DFT results

Task: estimate the LDA result for monoclinic Y₂GeSiO₇ [Cm] (under biaxial strain of -1% in the (010) plane).
Answer: calculated band gap 4.26 eV

Task: estimate the PBE result for orthorhombic SrMgHfTiO₆ [Pmmm].
Answer: calculated band gap 2.02 eV

Q: What does optB88-vdW give for SiO2 [Ima2] (-2% uniaxial strain along [100])?
A: The calculated band gap is 6.24 eV.
In experiments on unstrained SiO2 (quartz, P3121), the band gap is 9.0 eV (approximate).

Q: What does rev-vdW-DF2 give for orthorhombic MgZn₃Te₄ (magnesium zinc telluride) [Amm2]?
A: The calculated band gap is 1.14 eV.
When MgZn3Te4 (alloy, F-43m) is measured, the band gap is 2.4 eV (UV-vis-NIR transmittance).

Q: What does rev-vdW-DF2 give for trigonal TiSn₂S₃Se₃ [P3m1]?
A: The calculated band gap is 0.19 eV.

Q: What does revPBE give for half-Heusler YNiBi [F-43m]?
A: The calculated band gap is 0.22 eV.

Task: estimate the HSEsol result for a nanosheet of SnGeF₈ (with the lattice vectors of TiSnF₈).
Answer: calculated band gap 6.14 eV

Q: What does revPBE give for monoclinic Pt₃PdGe₂Si₂ [Pm]?
A: The calculated band gap is 0.00 eV.

Q: What does GW (G₀W₀@LDA) give for 1T-SnSSe?
A: The calculated band gap is 1.14 eV.
In the lab, SnSSe (alloy, P-3m1) shows a band gap of 1.59 eV (nanostructure, diffuse reflectance).

Task: estimate the LDA result for PbSiC2 [P-4m2].
Answer: calculated band gap 1.15 eV

Q: What does PBE give for trigonal TiMoS₂Se₂ [P3m1]?
A: The calculated band gap is 0.00 eV.

Task: estimate the HSE06@PBE result for orthorhombic antimony(III) selenide [Pnma] (uniaxial [010] strain of -1.5%).
Answer: calculated band gap 1.11 eV
In experiments on unstrained Sb2Se3 (orthorhombic, Pnma), the band gap is 1.2 eV (0 K, approximate).

Task: estimate the LDA result for tetragonal LaNiSi (lanthanum nickel silicide) [I4₁md].
Answer: calculated band gap 0.00 eV
Experiment gives it a band gap of 0 eV (a metal, no gap).

Task: estimate the HSE06 result for rhombohedral GaAl₃O₆ (gallium aluminum oxide) [R3].
Answer: calculated band gap 6.71 eV
When GaAl3O6 (alloy, R-3c) is measured, the band gap is 7.88 eV (film, XPS energy-loss onset).

Q: What does GW (G₀W₀@PBE) give for hexagonal lithium iodate (uniaxial [0001] strain of +3%)?
A: The calculated band gap is 5.06 eV.
As measured, unstrained LiIO3 (P63) has a band gap of 4.0 eV (298 K).

Task: estimate the HSE03 result for orthorhombic BaCaTi₂O₆ (barium calcium titanium oxide) [Pmm2] (uniaxial [010] strain of +4.5%).
Answer: calculated band gap 3.00 eV

Q: What does PBE+D2 give for tetragonal vanadia [I4/mmm] (under 12 GPa pressure)?
A: The calculated band gap is 0.00 eV.
Experiment gives V2O5 (orthorhombic layered (Pmmn)) at ambient pressure an optical gap of 2.3 eV (single crystal, 300 K, transmission EELS).

Q: What does PBE give for rhombohedral NaLiNb₂O₆ (sodium lithium niobium oxide) [R3] (+2.25% [0001]/[11̄00] shear strain)?
A: The calculated band gap is 3.15 eV.

Q: What does r2SCAN give for RbHgF3 [Pm-3m] (+3% biaxial strain in the (001) plane)?
A: The calculated band gap is 0.91 eV.

Task: estimate the LDA (VWN) result for rhombohedral Au-In-Bi compound Au₄InBi [R3].
Answer: calculated band gap 0.00 eV

Q: What does PBE give for SnGeSi6 [R3m] (at 1 GPa)?
A: The calculated band gap is 0.24 eV.

Task: estimate the PBEsol result for cubic Hf₃VN₄ (hafnium vanadium nitride) [Pm3̄m] (remark: doubtful).
Answer: calculated band gap 0.00 eV

Task: estimate the PBEsol result for HfTiSn2S8 [C2/m] (remark: doubtful: the gap is so narrow that the bands may be crossed or inverted).
Answer: calculated band gap 0.13 eV

Q: What does HSE06@PBE give for orthorhombic cadmium indium sulfide [Aem2]?
A: The calculated band gap is 2.17 eV.
Measurements on CdIn2S4 (thiospinel, Fd-3m) find a band gap of 2.3 eV (powder, UV-vis/NIR diffuse reflectance).